Computed values

[DFT-HSE06] AuV8 (#139), +2% (001) biaxial strain: computed bandgap energy = 0.00 eV
[rVV10] Tl2Au2I3Br5 (#1) (remark: without LO-TO splitting): highest Γ-point phonon frequency = 216 cm-1
[DFT-r2SCAN] scheelite-type SrMoO4 (I41/a), +1.5% biaxial strain in the (100) plane: computed smallest valence-to-conduction band gap at the same k-point = 4.149 eV
[DFT-PBEsol] NiCo3Pd2Pt2 (#12): N(E) within ~0.4 eV of E_F = 1.267 states/eV per atom, spin polarization around the Fermi energy = -63.09 %, Hill shear modulus = 107.1 GPa, VRH Young's modulus = 278.4 GPa, highest phonon frequency at q = 0 for the cell used in the calculation = 266.5 cm-1, maximum site-projected spin moment = 1.895 μ_B
[DFT-PBEsol] CuMnAu4 (#10): magnetization M = 0.70 Bohr magnetons per atom
[PET-OMAD-S+D3(BJ) (machine-learned potential)] Ga5InBAs7 (#160), +3% uniaxial deformation along [0001]: strain energy E_s = 7.987 meV per atom, axial stress under uniaxial loading (tensile positive) = 3.943 GPa
[DFT-PBEsol] In2La3 (#71): N(E) within ~0.2 eV of E_F = 0.876 states/eV per atom, Hill shear modulus = 21.58 GPa, VRH Young's modulus = 56.16 GPa, polycrystalline Poisson's ratio ν (Hill average) = 0.301, isotropic aggregate V_P = 3.282 km s⁻¹, transverse sound velocity v_t of the polycrystalline aggregate = 1.751 km s⁻¹
[PBEsol+DMFT] SnTiSSe3 (#156), pressure: 1.5 GPa: computed bandgap energy = 0.27 eV
[DFT-HSE06] gamma′-AlNi3, -0.8% (001) biaxial strain: magnetization M = 0.30 Bohr magnetons per atom; vs lab value: unstrained AlNi3 (L12, Pm-3m): saturation moment per atom = 0.0575 μB
[SOGGA] PbZnAg2S4 (#82): volume = 22.7 Å³/atom
[PET-OMat-S (machine-learned potential)] SrNi2Zn3 (P6/mmm): volume = 16.9 Å³/atom
[DFT-HSE06] In4TaHf (#123), -2% (001) biaxial strain: computed bandgap energy = 0.00 eV
[AM05] WFeBa2O6 double perovskite (#225): N(E) within ~0.2 eV of E_F = 0.240 states/eV per atom, spin polarization around the Fermi energy = -100 %, maximum site-projected spin moment = 3.647 μ_B; vs lab value: WFeBa2O6 (I4/m): ordered moment = 3.49 μB (for Fe, 10 K, neutron powder diffraction)
[DFT-r2SCAN] B5P2As2Sb (#44): formation energy per atom = -0.11 eV/atom
[DFT-HSE06] In2Ni6C (#225): softest optical mode frequency at q = 0 (negative if unstable) = 93.22 cm-1
[optB88-vdW] AlHg4 (#71): computed bandgap energy = 0.00 eV
[DFT-HSE06] Ag5Ca (#216): computed bandgap energy = 0.00 eV
[DFT-PBEsol] ZnCd4S4Se (#160), +3.6% biaxial strain parallel to (0001), zero out-of-plane strain: computed bandgap energy = 0.81 eV
[DFT-HSE06] AlNiCrTi (#216), +1.2% uniaxial deformation along [001]: computed bandgap energy = 0.17 eV
[DFT-PBEsol] Ti2N2O (#139) (remark: doubtful): electron effective mass = 0.23 mₑ
[DFT-r2SCAN] CuNaBa4O6 (#12): D_calc = 5.737 g/cm3, ⟨d_NN⟩ = 2.216 Å, unit-cell parameter a = 5.588 Å, b = 13.64 Å, c-axis lattice parameter = 5.590 Å, β (conventional cell) = 96.13 degrees
[DFT-PBEsol] CoO (Cmc21): magnetization M = 0.00 Bohr magnetons per atom
[PET-OMat-S (machine-learned potential)] GaAlBaSe4 (#40): formation energy per atom = -1.20 eV/atom
[DFT-PBEsol] InVHf2 (#123): Debye characteristic temperature from elastic data = 258.9 K
[DFT-r2SCAN] Al3Rh (#59): electron-phonon coupling constant λ = 0.123, mean free path of electrons at 300 K = 26.50 nm
[DFT (LDA)] YGe2 (I4/mmm): formation energy per atom = -0.47 eV/atom
[optB86b-vdW] Sc2BaAs2 (#139): volume = 26.2 Å³/atom
[DFT-PBEsol] CuSr2O3 (#71), +2.4% (001) biaxial strain: computed bandgap energy = 0.00 eV; vs lab value: unstrained CuSr2O3 (single-chain cuprate, Immm): band gap = 1.5 eV
[vdW-DF-C09] TaRbF6 (#225), +3% uniaxial deformation along [111]: volume = 24.3 Å³/atom
[rSCAN] BeRbSb (#187): computed bandgap energy = 0.98 eV
[SevenNet-l3i5 (machine-learned potential)] Pt3Mg2Si (#166) (remark: without LO-TO splitting): highest Γ-point phonon frequency = 334 cm-1
[PET-MAD-S 1.6 (machine-learned potential)] IrSiTe (#14) (remark: without LO-TO splitting): highest Γ-point phonon frequency = 474 cm-1